Calculations on MnFeAuC in P2/m with HSE12 (remark: doubtful) yield an atomic volume of 13.1 Å3/atom.

With SOGGA, we obtain for RbMgAuS2 in Cmme an atomic volume of 24.5 Å3/atom.

With r²SCAN, we obtain for HgTe in F-43m (at 6 GPa) an atomic volume of 31.7 Å3/atom. As measured, HgTe (F-43m) at ambient pressure has a volume of 33.85 Å³/atom (diffraction).

Calculations on LaYLuF3Br6 in Cm with PET-MAD-S 1.6+D3(BJ) (machine-learned potential) yield an atomic volume of 28.7 Å3/atom.